According to PBEsol, ordered Cd<sub>0.25</sub>Zn<sub>0.75</sub>Se<sub>0.75</sub>Te<sub>0.25</sub> (space group No. 8) has an a of 15.40 Å, a cell length b of 4.117 Å, a lattice constant c of 7.159 Å, a mass density of 5.555 g/cc, a mean nearest-neighbour (NN) spacing of 2.506 Å and a ∠(a, c) of the conventional cell of 117.6 degrees.
According to PBE, CuCr<sub>2</sub>O<sub>4</sub> (copper chromite) (space group No. 227) ((111) plane strained biaxially by +0.75%) has a magnetic moment per atom of 0.71 Bohr magnetons per atom. As measured, unstrained CuCr2O4 (spinel) has a saturation moment per atom of 0.103 μB (4 K).
According to PBEsol, O<sub>8</sub>Ru<sub>3</sub>W (space group No. 12) has an a of 9.481 Å, a cell length b of 5.643 Å, a lattice constant c of 4.738 Å, a mass density of 8.059 g/cc, a mean nearest-neighbour (NN) spacing of 1.942 Å and a ∠(a, c) of the conventional cell of 90.44 degrees.
At the SevenNet-0 (machine-learned potential) level, L21 GaMnNi<sub>2</sub> (ε_[111] = +1.5%, uniaxial) shows an energy difference ΔE with respect to the unstrained lattice of 1.368 meV per atom and a σ (uniaxial, tension positive) of 2.321 GPa.
According to PBE0, Li7Mn4CoO12 (space group C2) (+2% biaxial strain in the (001) plane) (remark: not the ground state) has a magnetic moment per atom of 0.58 Bohr magnetons per atom.
At the PBE level, AlInN<sub>3</sub>Sc (space group No. 156) shows a harmonic mean of the directional hole effective masses of 0.625 m₀.
According to MACE-MPA-0 (machine-learned potential), AuCrV<sub>2</sub> (space group No. 123) (remark: doubtful: it relaxed to a cell whose proportions differ from the given one's by over 8%) has a formation energy per atom of -0.01 eV per atom.
At the MACE-MPA-0 (machine-learned potential) level, 3C-gallium phosphide shows a bulk modulus of 80 GPa. When it is measured, the bulk modulus is 89.8 GPa (adiabatic, ultrasonic).
At the PET-MAD-S 1.6 (machine-learned potential) level, Br<sub>4</sub>F<sub>2</sub>Mg<sub>3</sub> (space group No. 139) shows an atomic volume of 25.4 Å³ per atom.
According to r2SCAN, BaBiNaNbO<sub>6</sub> (space group No. 216) (at 4 GPa) has an atomic volume of 14.3 Å³ per atom.
According to PBEsol, a sheet of ZrHfSe2Te2 has a workfunction of 4.89 eV.
According to PBEsol, BP (boron phosphide) (space group No. 194) has a D(E) averaged from about 0.2 eV below to about 0.2 eV above E<sub>F</sub> of 0.268 states/eV per atom, a mean carrier speed at the Fermi energy of 10.49 10⁵ m/s and an E − E<sub>ZB</sub> of 1115 meV per atom.
At the GW (G₀W₀@PBE) level, ferroelectric sodium nitrite ((100) plane strained biaxially by -2.4%) shows a theoretical smallest direct gap of 6.809 eV. When unstrained NaNO2 (Imm2) is measured, the optical gap is 3.22 eV (77 K, optical absorption onset).
At the PBE level, GaIn3O6 (space group R3) shows a conduction-band effective mass of 0.15 m₀.
At the PET-OMat-S (machine-learned potential) level, Mo6GaAl (space group Pm-3) shows an atomic volume of 15.3 Å³ per atom.
According to PBEsol, Hf<sub>3</sub>NbO<sub>8</sub> (space group No. 65) (remark: doubtful) has a D(E) averaged from about 0.4 eV below to about 0.4 eV above E<sub>F</sub> of 0.338 states/eV per atom.